At the GGA-PBE level, AgTe in No. 62 (-1.2% biaxial strain parallel to (001)) shows a lattice constant a of 19.86 Å, a b-axis length of 8.888 Å, a unit-cell parameter c of 4.914 Å, a ρ_calc of 7.212 g/cc, a mean distance to the closest neighbouring atom of 2.811 Å and a minimum distance from Te to its nearest neighbors of 2.792 Å. In experiments on AgTe (Pnma), a = 20.1, b = 8.882, c = 4.614 Å (diffraction, on the paper's own axes). In experiments on unstrained AgTe (empressite, Pnma), the density is 7.61 g/cm³ (calculated from cell, X-ray).